Calculated properties

Hg4O2BrF (P1)
functional: r2SCAN+rVV10
mass per unit volume: 8.63 g/cc
energy above the lowest-energy combination of other phases: 56 meV atom⁻¹
cohesive energy: 2.02 eV per atom

tetragonal PdPb$_{2}$ (I4/mcm)
functional: DFT (PBEsol)
atomic volume: 22.9 A^3/atom
measured: volume 22.95 Å³/atom (diffraction)

tetragonal LiYS$_{2}$ (P4/mmm)
functional: hybrid DFT (HSE06)
heat of formation: -1.97 eV per atom

triclinic Si$_{5}$N$_{2}$Te$_{2}$Cl$_{10}$ (P1)
functional: r2SCAN+D4
heat of formation: -1.16 eV per atom

trigonal SrFeIO$_{6}$ (P312)
functional: DFT (r2SCAN)
atomic volume: 13.9 A^3/atom

orthorhombic Cs$_{2}$CuSb (Cmcm)
functional: DFT (r2SCAN)
mass per unit volume: 4.61 g/cc
energy above the lowest-energy combination of other phases: 25 meV atom⁻¹
cohesive energy: 2.37 eV per atom

rhombohedral Ca$_{4}$NiO$_{5}$ (R$\bar{3}$m)
functional: r2SCAN+U
atomic volume: 12.7 A^3/atom

hexagonal ScHS (P$\bar{6}$m2)
functional: hybrid DFT (HSE06)
theoretical bandgap energy: 1.70 eV